At the PBEsol level, Mn at the Cu position in UCu4Al8 in I4/mmm, no. 139 (1 in 8) (remark: doubtful) shows a lattice constant a of 8.707 Å, a lattice constant c of 5.073 Å, a mean distance from the doped site to its 10 nearest neighbours of 2.560 Å and a change in volume per atom of -0.602 %.
According to r²SCAN, Cd at the Si position in Fe5B2Si in I4/mcm, no. 140 (1 in 4) has a lattice constant a of 5.587 Å, a lattice constant c of 10.43 Å, a mean distance from the doped site to its 10 nearest neighbours of 2.527 Å and a change in volume per atom of 3.273 %.
According to HSE06, B3N2P in C222, no. 21 has a lattice constant a of 3.944 Å, a lattice constant b of 11.78 Å and a lattice constant c of 3.946 Å.
According to r²SCAN, Hf at the Zr position in Zr2V3Ir in P63/mmc, no. 194 (8.33% Hf) has a lattice constant a of 5.188 Å, a lattice constant c of 8.481 Å, a mean distance from the doped site to its 16 nearest neighbours of 3.068 Å and a change in volume per atom of -0.168 %.
According to r²SCAN, Nb substituting for Hf (13-fold site) in Hf4RhZn in P4/mmm (1 in 16) has a lattice constant a of 3.250 Å, a lattice constant c of 10.74 Å, a mean distance from the doped site to its 13 nearest neighbours of 3.045 Å and a change in volume per atom of -0.755 %.
At the r²SCAN level, Zr3NiSi3 in C2/m shows a lattice constant a of 9.859 Å, a lattice constant b of 3.849 Å, a lattice constant c of 12.95 Å and a β of the conventional cell of 110.1 °.
At the r²SCAN level, trirutile-type MgBi2O6 shows a lattice constant a of 4.843 Å and a lattice constant c of 9.761 Å. Measurements on MgBi2O6 (P42/mnm) find a = 4.826, c = 9.719 Å (powder).
At the r²SCAN level, N at the S position (next to 4 Cd) in Cd4ZnS5 in I-4, no. 82 (20% N) shows a lattice constant a of 8.834 Å, a lattice constant c of 5.667 Å, a mean distance from the doped site to its 4 nearest neighbours of 2.173 Å and a change in volume per atom of -8.553 %.